{"formula": "Hf3Si(100) surface", "sg": "I4/mmm", "case": "4.1 Å thick layer", "xc": "SCAN+rVV10", "density of states within about 0.2 eV of the Fermi level [states/eV per atom]": 1.241}
{"formula": "CaCoNiGe2", "sg": "I-4m2", "case": "V_{Ge} (q = 0) defect, supercell of 25 atoms", "xc": "HSEsol", "density of states within about 0.4 eV of the Fermi level [states/eV per atom]": 0.348, "spin polarisation near the Fermi level [%]": 6.57, "net spin moment of the cell [μB]": 7.718, "largest spin moment on one atom [μB]": 1.903}
{"formula": "Ni5O8", "sg": "C2/m", "xc": "PET-OMat-S (machine-learned potential)", "remark": "not the ground state; without LO-TO splitting", "top optical phonon [cm-1]": 645}
{"formula": "YNi3", "sg": "C2/m", "case": "Ta_{Y} defect (16-fold site), substitution level 1/9", "xc": "DFT (r2SCAN)", "remark": "doubtful: two programs disagree under PBEsol", "net spin moment of the cell [μB]": 5.059}
{"formula": "Ca2Ir4ZnGe3", "sg": "C222", "case": "Si_{Ge} defect (5-fold site), substitution level 1/9", "xc": "DFT-PBEsol", "substitution energy [eV]": -0.85}
{"formula": "LaPtPdGa2(100) surface", "sg": "P4/nmm", "case": "6.5 Å thick layer", "xc": "r2SCAN+SOC", "density of states within about 0.2 eV of the Fermi level [states/eV per atom]": 0.531}
{"formula": "Nb4Cu3", "sg": "Cmmm", "case": "Hf_{Nb} defect (15-fold site), substitution level 1/16", "xc": "hybrid DFT (HSE06)", "substitution energy [eV]": -0.37}
{"formula": "ordered Mg2In2.5Ga0.5(100) surface", "sg": "P-1", "case": "10.2 Å thick layer", "xc": "hybrid DFT (HSE06)", "remark": "doubtful: it includes the strain energy of another functional's geometry", "surface energy [J/m2]": 0.59}
{"formula": "CaMnIrGe2", "sg": "I-4m2", "xc": "DFT (r2SCAN)", "bulk modulus [GPa]": 98}
{"formula": "MoRu2Co(11-20) surface", "sg": "P-6m2", "case": "6.7 Å thick layer", "xc": "WC", "remark": "doubtful: it includes the strain energy of another functional's geometry", "surface energy [J/m2]": 3.04}
{"formula": "Mg5Sc3", "sg": "Cmmm", "case": "Lu_{Sc} defect (14-fold site), substitution level 1/12", "xc": "MACE-MPA-0 (machine-learned potential)", "substitution energy [eV]": 0.03}
{"formula": "cesium strontium trifluoride", "sg": "R-3c", "case": "Li_{i} (q = 0) defect, supercell of 30 atoms", "xc": "DFT (r2SCAN)", "largest shift of a host atom [Å]": 1.171}
{"formula": "MnS2", "case": "Fe substituting for Mn in a sheet, 14.3% Fe", "xc": "r2SCAN+rVV10", "work function [eV]": 5.99}
{"formula": "In2Al3PAs4", "sg": "R3m", "case": "Ga substituting for In (site 2 of 2), 1 in 8", "xc": "hybrid DFT (HSE06)", "remark": "doubtful: it includes the strain energy of another functional's geometry", "substitution energy [eV]": -0.36}
{"formula": "vanadium metal", "sg": "Fd-3m", "xc": "DFT (r2SCAN)", "computed band gap [eV]": 0.00, "observed": "V (Im-3m): band gap = 0 eV (a metal, no gap)"}
{"formula": "Ti2GaC MAX phase", "sg": "P6_3/mmc", "case": "Cl_{C} defect, substitution level 1/8", "xc": "DFT-PBEsol", "remark": "doubtful", "substitution energy [eV]": 1.28}
{"formula": "MgCu2TiS4", "sg": "I-4", "xc": "hybrid DFT (HSE06)", "computed band gap [eV]": 2.10}
{"formula": "BaZnOS", "sg": "P3m1", "case": "(11-20) surface, 8.0 Å film", "xc": "PET-OMAD-S+D3(BJ) (machine-learned potential)", "surface energy [J/m2]": 0.78}
{"formula": "RuRhNi3", "sg": "Cm", "xc": "DFT (r2SCAN)", "density of states within about 0.4 eV of the Fermi level [states/eV per atom]": 1.394}
{"formula": "ordered Ba0.5Sr0.5O", "sg": "P4/mmm", "xc": "r2SCAN+rVV10", "computed band gap [eV]": 2.52}
{"formula": "ZrTa2", "sg": "Fd-3m", "case": "V_{Ta} (q = 0) defect, supercell of 24 atoms", "xc": "DFT-PBEsol", "density of states within about 0.4 eV of the Fermi level [states/eV per atom]": 1.306}
{"formula": "TiCu2Ga(110) surface", "sg": "Fm-3m", "case": "6.3 Å thick layer", "xc": "hybrid DFT (HSE06)", "remark": "doubtful: it includes the strain energy of another functional's geometry", "surface energy [J/m2]": 1.78}
{"formula": "Ca3CrN3(001) surface", "sg": "Cmcm", "case": "7.5 Å thick layer", "xc": "DFT (r2SCAN)", "mean distance to the nearest neighbour [Å]": 2.036, "distance between the film's outermost nuclei [Å]": 4.994, "shortest distance between two atoms [Å]": 1.736}
{"formula": "SrMg2As2(11-20) surface", "sg": "P-3m1", "case": "13.2 Å thick layer", "xc": "DFT (r2SCAN)", "electron affinity [eV]": 2.67}